First-principles data

Formula	Space group	System	measured	Method	Result
Au1 Ce1 Ge1	P63mc	-	volume 22.79 Å³/atom (diffraction)	PBEsol	V/N 21.8 A^3/atom
H1 I1 Se1 Zr1	-	two-dimensional crystal	-	r2SCAN	calculated lowest direct bandgap 2.184 eV